DFT results

VCo$_{3}$ (I4/mmm) by PET-OMat-S (machine-learned potential) -> average volume per atom 11.1 Å³ per atom [experimental value: VCo3 (P6/mmm): volume = 11.21 Å³/atom (diffraction)]
In$_{2}$LaPt (Cmcm), at the lattice parameters of Mg$_{2}$LaPt by HSE -> density of states within about 0.2 eV of the Fermi energy 0.530 states/eV per atom